LaRh2Al9 intermetallic (P6/mmm, No. 191) was studied in r2SCAN, where its real part ε1 of the complex permittivity for 633 nm light equals -4.7 and its imaginary part of the dielectric function at 633 nm equals 39.

rubidium strontium uranium sulfide (RbSr2US5) (Immm, No. 71) was studied in r2SCAN+rVV10, where its conduction-band density-of-states effective mass equals 6.2 m0, its conduction band effective density of states Nc at 300 K equals 3.9e+20 cm^-3, its separation between the lowest conduction band and the next one of the same spin equals 0.03 eV, its mh* (DOS) equals 23 m0, its hole effective density of states (Nv) at 300 K equals 2.8e+21 cm^-3 and its energy offset ΔE to the next same-spin valence band equals 0.04 eV.

Sc4BiSe2 (Cmcm) was studied in r2SCAN, where its reflectance (λ = 450 nm) equals 30 %, its reflectance (λ = 550 nm) equals 40 %, its reflectance (λ = 633 nm) equals 47 % and its reflectance (λ = 650 nm) equals 47 %.

Within r2SCAN, La2Ni2Al intermetallic (C2/c, No. 15) is found to have an unscreened plasma energy of the conduction electrons of 2.61 eV, a lowest principal unscreened plasma frequency of 2.50 eV, a first (lowest) plasmon energy of 12.33 eV, a localised surface plasmon Q factor (−ε1/ε2) for 633 nm light of 0.10, a solar absorptivity of the opaque material of 39 % and a visible light transmission (VLT) through a 10 nm film of 21 %.

strontium palladium silicide (SrPdSi) (P2_1/c, No. 14) was studied in r2SCAN, where its worst-axis ρ0λ equals 46.3 ×10⁻¹⁶ Ω m².

Within r2SCAN+rVV10, C6H4N4S (Pbcn) is found to have an average volume per atom of 10.9 Å³ per atom. Experiment gives C6H4N4S (Pbcn) a volume of 11.43 Å³/atom (123 K, diffraction).

Within r2SCAN+rVV10, CaMgBi2 intermetallic (I4/mmm, No. 139) is found to have an unscreened plasma energy of the conduction electrons of 4.38 eV, a lowest principal unscreened plasma frequency of 0.50 eV, a first (lowest) plasmon energy of 1.67 eV, an optical transparency window width ΔE above the plasmon of 0.00 eV, a solar absorptivity of the opaque material of 50 % and a visible light transmission (VLT) through a 10 nm film of 36 %.

Nb6FeAl2 intermetallic (P-62m, No. 189) was studied in r2SCAN, where its N(EF) equals 0.60 per eV per atom.